Computed values

Measurements on BrInSb2Se4 (C2/m) find a volume of 27.35 Å³/atom (293 K, diffraction).
Task: estimate the r2SCAN+rVV10 result for BrInSb2Se4 [P3m1, No. 156].
Answer: volume per atom 28 Å^3/atom

Q: What does r²SCAN give for BaAl4O7 [C2/c]?
A: The volume per atom is 14 Å^3/atom.

Task: estimate the r2SCAN+rVV10 result for As2Mg4S [Fd-3m, No. 227].
Answer: volume per atom 23 Å^3/atom

Task: estimate the HSE06 result for YGaS2 [R-3m].
Answer: volume per atom 24 Å^3/atom

Q: What does PBEsol give for ZrSiAs [P4/nmm]?
A: The volume per atom is 18 Å^3/atom.

Q: What does r²SCAN give for Mg2CdIn [P4/mmm]?
A: The volume per atom is 22 Å^3/atom.

Q: What does r2SCAN+rVV10 give for CsHgLiS2 [P3m1, No. 156]?
A: The volume per atom is 26 Å^3/atom.

When BrOV (Pmmn) is measured, the volume is 17.92 Å³/atom (diffraction).
Task: estimate the r2SCAN+rVV10 result for BrOV [Pmmn, No. 59].
Answer: volume per atom 18 Å^3/atom

Q: What does r2SCAN+rVV10 give for ILa3P2 [Immm, No. 71]?
A: The volume per atom is 29 Å^3/atom.

In experiments on Sr3SiO (Pnma), the volume is 25.54 Å³/atom (diffraction).
Task: estimate the r²SCAN result for Sr3SiO [Imma].
Answer: volume per atom 26 Å^3/atom

Experiment gives AlCu (C2/m) a volume of 14.03 Å³/atom (diffraction).
Q: What does r²SCAN give for AlCu [Pm-3m, No. 221]?
A: The volume per atom is 13 Å^3/atom.

Q: What does HSE06 give for Mg6N2SeSi [P4/mmm, No. 123]?
A: The volume per atom is 15 Å^3/atom.

Q: What does r²SCAN give for BiNb2O8Sc [C2, No. 5]?
A: The volume per atom is 12 Å^3/atom.

Q: What does r2SCAN+rVV10 give for Br2ClIPb2 [Pmc2_1, No. 26]?
A: The volume per atom is 31 Å^3/atom.

Q: What does r2SCAN+rVV10 give for Cd2SeCl2 [P-3m1]?
A: The volume per atom is 24 Å^3/atom.

Q: What does LDA give for KLiSeO3 [Cc]?
A: The volume per atom is 16 Å^3/atom.

Task: estimate the r²SCAN result for Pd3SbSr [P4mm, No. 99].
Answer: volume per atom 22 Å^3/atom

Q: What does r²SCAN give for K2Se2Te [Immm, No. 71]?
A: The volume per atom is 31 Å^3/atom.

Task: estimate the r2SCAN+rVV10 result for BaCuScTe3 [Cmcm, No. 63].
Answer: volume per atom 29 Å^3/atom

Task: estimate the r2SCAN+rVV10 result for BrClSr [P4/nmm, No. 129] (nonmagnetic calculation).
Answer: volume per atom 31 Å^3/atom

Experiment gives AgGa (Pm-3m) a volume of 15.94 Å³/atom (diffraction).
Task: estimate the PBEsol result for AgGa [R-3m, No. 166].
Answer: volume per atom 17 Å^3/atom

In experiments on CN2Zn (I-42d), the volume is 13.16 Å³/atom (293 K, diffraction).
Q: What does r²SCAN give for CN2Zn [Cmc2_1, No. 36]?
A: The volume per atom is 13 Å^3/atom.

When Cs2LiNbS4 (P-1) is measured, the volume is 30.37 Å³/atom (diffraction).
Task: estimate the r²SCAN result for Cs2LiNbS4 [C2, No. 5].
Answer: volume per atom 33 Å^3/atom

Task: estimate the r²SCAN result for H4InTh2 [I4/mcm, No. 140].
Answer: volume per atom 14 Å^3/atom